Simulation summary

CdIn2S4 [Fd-3m] | DFT-HSE06 | calculated least direct gap: 2.43 eV | calculated band gap with spin-orbit coupling: 2.29 eV [observed: smallest direct gap = 2.62 eV (spinel, 300 K, allowed transition, optical), band gap = 2.3 eV (thiospinel, powder, UV-vis/NIR diffuse reflectance)]
tetragonal zircon BiVO4 [I41/amd], neutral O vacancy | r2SCAN with the RPA's correction | energy of a vacancy of O with the RPA's correction: 4.77 eV
HfZrRu2H6 [Amm2] | DFT-r2SCAN | bulk modulus: 164 GPa
Hf2TiN2 [Immm] | DFT-r2SCAN | net magnetic moment: 0.00 μB per atom
Mg5Te4S [I-4m2] | r2SCAN+rVV10 | density: 3.57 g/cm³ | energy above competing phases: 38 meV/atom | cohesive energy: 3.34 eV/atom
Nb7Ga [Im-3m], point defect V_{Nb}⁰ | DFT-r2SCAN | change of the net moment by a vacancy: 0.00 μB
MgZr3 [Pm-3m] | r2SCAN+rVV10 | shear modulus: 43 GPa | Young's modulus: 109 GPa
Ti2V2C3 [C2/m], (001) slab | DFT-r2SCAN | surface energy: 2.54 J/m²